- Ga3AlPN3 [Pm], +1.6% axial strain in the [100] direction: DFT (PBEsol) atomic volume 13.2 Å³/atom
- Ti3Ir2NiGa2Al [Amm2]: SevenNet-0 (machine-learned potential) heat of formation -0.76 eV per atom
- GaAl3N4 [C2/m], -0.5% biaxial strain in the (001) plane: M08-SO calculated band gap 7.91 eV; vs experimental value: Al0.75Ga0.25N (alloy, wurtzite, P63mc): band gap = 5.25 eV (film, 300 K, deep-UV photoluminescence)
- Si3C [P3m1]: DFT (r2SCAN) calculated band gap 0.00 eV
- BaCN2 [R-3m]: PBEsol0 calculated band gap 4.73 eV
- Cd2HfSnO6 [R3], +3% (0001) biaxial strain: TM total energy per atom referenced to zero strain 21.30 meV per atom, direction-averaged in-plane stress σ_ip (positive for tension) 9.164 GPa
- Hf6C [P-31m]: BEEF-vdW atomic volume 20.2 Å³/atom
- BaAuIn3 [I4mm], +2% biaxial strain in the (110) plane, other dimensions held: hybrid DFT (HSE06) D(E) averaged from about 0.2 eV below to about 0.2 eV above E_F 0.365 states/eV per atom, total energy per atom referenced to zero strain 7.558 meV per atom, direction-averaged in-plane stress σ_ip (positive for tension) 2.043 GPa
- AuSbO4 [C2/c]: DSH+SOC calculated lowest direct band-gap energy E_dir 5.084 eV
- RbNa2TaSe4 [I-42m]: r2SCAN+D3(BJ)-ATM heat of formation -1.22 eV per atom
- CrFePd8Au2 [Fmmm]: v2-sregTM (remark: not the ground state) magnetic moment per atom 0.60 μB per atom
- BaZnO2 [P3_121]: DFT (r2SCAN) static dielectric constant 13.6